First-principles data

Sr2RuN2 in I4/mmm / MACE-MPA-0 (machine-learned potential) (remark: without LO-TO splitting) / highest zone-center phonon frequency 764 cm-1
TiMo7 in P4/mmm / PET-OMat-S (machine-learned potential) (remark: without LO-TO splitting) / highest zone-center phonon frequency 285 cm-1
CaAuBi in P6_3mc, on the lattice of CaAuSb / PBEsol (remark: without LO-TO splitting) / highest zone-center phonon frequency 215 cm-1
W2IrRu in I4/mmm, on the lattice of W2IrCo / PBEsol (remark: without LO-TO splitting) / highest zone-center phonon frequency 238 cm-1
PbMg4SeTe4 in I4/mmm, at 4 GPa / PBEsol (remark: without LO-TO splitting) / highest zone-center phonon frequency 243 cm-1
TiPdGeSi in Pmn2_1 / HSE06 (remark: without LO-TO splitting) / highest zone-center phonon frequency 381 cm-1
Ti3C2N in P-3m1, +2.4% uniaxial strain along [1-100] / PBEsol (remark: without LO-TO splitting) / highest zone-center phonon frequency 687 cm-1
SnGe3O8 in Immm / PBEsol (remark: without LO-TO splitting) / highest zone-center phonon frequency 819 cm-1
Mg5ZnTe6 in P-31m, +1% uniaxial strain along [0001] / r2SCAN (remark: without LO-TO splitting) / highest zone-center phonon frequency 288 cm-1
InGa3Sb4 in R3m / PBEsol (remark: without LO-TO splitting) / highest zone-center phonon frequency 212 cm-1
LaCuO in P4/nmm / HISS (remark: without LO-TO splitting) / highest zone-center phonon frequency 468 cm-1
Mg3SnTe4 in R-3m / r2SCAN (remark: without LO-TO splitting) / highest zone-center phonon frequency 266 cm-1
Ag2PbSe2Te in Cmc2_1 / PBEsol (remark: without LO-TO splitting) / highest zone-center phonon frequency 184 cm-1
Li2GaBO4 in I-4 / MACE-MPA-0 (machine-learned potential) (remark: without LO-TO splitting) / highest zone-center phonon frequency 833 cm-1
In3BSbPAs2 in Cm / r2SCAN (remark: without LO-TO splitting) / highest zone-center phonon frequency 604 cm-1
AgInGa4S4Se4 in P-42m, +0.75% shear strain between [110] and [001] / PBEsol (remark: without LO-TO splitting) / highest zone-center phonon frequency 337 cm-1
La2Ge2Te in R-3m / PET-OMat-S (machine-learned potential) (remark: without LO-TO splitting) / highest zone-center phonon frequency 175 cm-1
AgCu2Ga in P4/mmm / PBEsol (remark: doubtful: differences from other cells or methods may come from unequal k-meshes, smearings or other settings; without LO-TO splitting) / highest zone-center phonon frequency 214 cm-1
Mn2OsSn in F-43m / PET-OMat-S (machine-learned potential) (remark: without LO-TO splitting) / highest zone-center phonon frequency 224 cm-1
In2AlBAs4 in Amm2 / PET-OMAD-S (machine-learned potential) (remark: without LO-TO splitting) / highest zone-center phonon frequency 531 cm-1
Al5P4As in I-4, at 2 GPa / PBEsol (remark: without LO-TO splitting) / highest zone-center phonon frequency 444 cm-1
CuAu-ordered copper indium diselenide / PET-OMAD-S (machine-learned potential) (remark: without LO-TO splitting) / highest zone-center phonon frequency 204 cm-1; vs measured: CuInSe2 (I-42d): highest zone-centre phonon 212 cm⁻¹ (unpolarised far-infrared reflectivity)
LaAlTe2 in Pm, -3.6% uniaxial strain along [001] / PET-OMat-S (machine-learned potential) (remark: without LO-TO splitting) / highest zone-center phonon frequency 281 cm-1
zinc-blende magnesium telluride / PBEsol (remark: without LO-TO splitting) / highest zone-center phonon frequency 238 cm-1; vs measured: MgTe (phase not stated): zone-centre TO phonon 235 cm⁻¹ (300 K, Raman spectroscopy)
TiSn2Se6 in C2/m, on the lattice of ZrSn2Se6 / rVV10 (remark: without LO-TO splitting) / highest zone-center phonon frequency 234 cm-1
SrZnSi in P6_3/mmc / HISS (remark: without LO-TO splitting) / highest zone-center phonon frequency 302 cm-1
B3PAsSb in Cm / PBEsol (remark: without LO-TO splitting) / highest zone-center phonon frequency 762 cm-1
Ba2Rh in Fm-3m, on the lattice of Sr2Rh / optB88-vdW (remark: without LO-TO splitting) / highest zone-center phonon frequency 109 cm-1
KAgF6 in R-3m, at 1.5 GPa / r2SCAN (remark: without LO-TO splitting) / highest zone-center phonon frequency 635 cm-1
Sc2RuCo in P4/mmm / HSE06 (remark: without LO-TO splitting) / highest zone-center phonon frequency 338 cm-1
Na4Au2PAs in Amm2 / PBEsol+D3(BJ)-ATM+SOC (remark: without LO-TO splitting) / highest zone-center phonon frequency 345 cm-1
MgCu2SnS4 in P-42m / PBEsol (remark: without LO-TO splitting) / highest zone-center phonon frequency 363 cm-1